Computed values

formula; space group; functional; result; lab value
B1 AlN; -; r²SCAN; "shear modulus (Hill average) 244.0 GPa; Young's modulus (Hill average) 566.7 GPa; elastic constant C11 477.0 GPa; elastic constant C12 179.7 GPa; elastic constant C44 340.1 GPa; Poisson's ratio (Hill average) 0.161"; AlN (P63mc): shear modulus = 127 GPa (typical polycrystalline ceramic, density 3.23 g/cm3), Young's modulus = 345 GPa (bulk value), Poisson's ratio = 0.234 (polycrystal, ultrasonic)
HfZrN; P3m1, No. 156; PET-OMat-S (machine-learned potential); "shear modulus (Hill average) 76.18 GPa; Young's modulus (Hill average) 195.9 GPa; elastic constant C11 300.8 GPa; elastic constant C12 77.18 GPa; elastic constant C13 76.80 GPa; elastic constant C33 307.8 GPa"; -
Ta5TiC5Si; Cm; PET-MAD-S 1.6 (machine-learned potential); "shear modulus (Hill average) 84.57 GPa; Young's modulus (Hill average) 203.7 GPa; Poisson's ratio (Hill average) 0.204"; -
ScNb2Rh9; P4/mmm; MACE-MPA-0 (machine-learned potential); "shear modulus (Hill average) 117.2 GPa; Young's modulus (Hill average) 299.9 GPa; elastic constant C11 351.4 GPa; elastic constant C12 168.3 GPa; elastic constant C13 166.0 GPa; elastic constant C33 339.2 GPa"; -